compound & symmetry & system & expt. & theory & remark & highest zone-center phonon frequency [cm-1] \\
\hline
monoclinic InGe2 & C2/m, No. 12 & - & - & HSE & doubtful; without LO-TO splitting & 126 \\
orthorhombic PdHf2Si2 & Immm, No. 71 & pressurized to 4.5 GPa & - & GGA-PBEsol & without LO-TO splitting & 485 \\
hexagonal cadmium sulphide & - & [0001] axis strained uniaxially by +2% & CdS (F-43m): highest zone-centre phonon = 246 cm⁻¹ (film, 4.1 nm, 100 K, in situ resonant Raman) & AM05 & without LO-TO splitting & 287 \\
RuPSe & P21/c & +0.75% biaxial strain in the (001) plane & - & r²SCAN & without LO-TO splitting & 373 \\
CrB-type nickel monoboride & - & shear strain of +1.5% between the [010] and [100] directions & - & GGA-PBEsol & without LO-TO splitting & 789 \\
trigonal ordered Mg0.25Hg0.125Zn0.625Se & P3m1, No. 156 & - & - & r²SCAN & without LO-TO splitting & 337 \\
Al2O3 & R3m & +1.5% biaxial strain in the (0001) plane & unstrained Al2O3 (corundum, R-3c): highest zone-centre phonon = 751 cm⁻¹ (ceramic, Raman backscattering) & GGA-PBEsol & without LO-TO splitting & 787 \\
orthorhombic PtRhIrTi & Pmmm, No. 47 & - & - & PET-OMAD-S (machine-learned potential) & without LO-TO splitting & 216 \\
Mg3ZnAg2 & P4/mmm & - & - & GGA-PBEsol & without LO-TO splitting & 247 \\
MoNi & Pmma & +4.5% shear strain between [001] and [100] & - & r²SCAN & without LO-TO splitting & 266 \\
Cu2As & Fm-3m & - & - & HSE & without LO-TO splitting & 198 \\
fluorite-type platinum dialuminide & Fm-3m, No. 225 & - & - & GGA-PBEsol & without LO-TO splitting & 299 \\
tetragonal AgIn3Au2 & P-4m2, No. 115 & - & - & GGA-PBEsol & without LO-TO splitting & 156 \\
tetragonal AuTiZr2 & P4/mmm, No. 123 & (100) biaxial strain, ε∥ = +1.6%, ε⊥ = 0 & - & GGA-PBEsol & without LO-TO splitting & 227 \\
cubic Ni4CdSc & F-43m, No. 216 & - & - & r²SCAN & without LO-TO splitting & 344 \\
monoclinic AuAsO2 & P21/m, No. 11 & +0.8% (001) biaxial strain & - & GGA-PBEsol & without LO-TO splitting & 635 \\
hexagonal platinum (Pt) & P63/mmc, No. 194 & - & - & PET-MAD-S 1.6 (machine-learned potential) & without LO-TO splitting & 170 \\
W2VSi6 & Fmmm & - & - & PET-OMAD-S (machine-learned potential) & without LO-TO splitting & 433 \\
orthorhombic Nb2TaSb3 & Imm2, No. 44 & pressurized to 3 GPa & - & GGA-PBEsol & without LO-TO splitting & 254 \\
orthorhombic ordered Sn0.75Si0.25O2 & Immm, No. 71 & - & - & rigid-ion Morse (force field) & without LO-TO splitting & 932 \\
orthorhombic stannic oxide (SnO2) & Ibam, No. 72 & pressurized to 6 GPa & SnO2 (rutile, P42/mnm) at ambient pressure: highest zone-centre phonon = 777 cm⁻¹ (single crystal, B2g mode) & HSE06+D3 & without LO-TO splitting & 712 \\
tetragonal Zn2PdAg & P4/mmm, No. 123 & - & - & GGA-PBEsol & without LO-TO splitting & 206 \\
MoSe2 & R-3m & - & MoSe2 (2H, P63/mmc): highest zone-centre phonon = 353 cm⁻¹ (few layers, film, 2 layers, 300 K, confocal Raman) & r2SCAN+rVV10 & without LO-TO splitting & 303 \\
orthorhombic Ru3Mo5 & Cmmm, No. 65 & - & - & PET-OMat-S (machine-learned potential) & without LO-TO splitting & 239 \\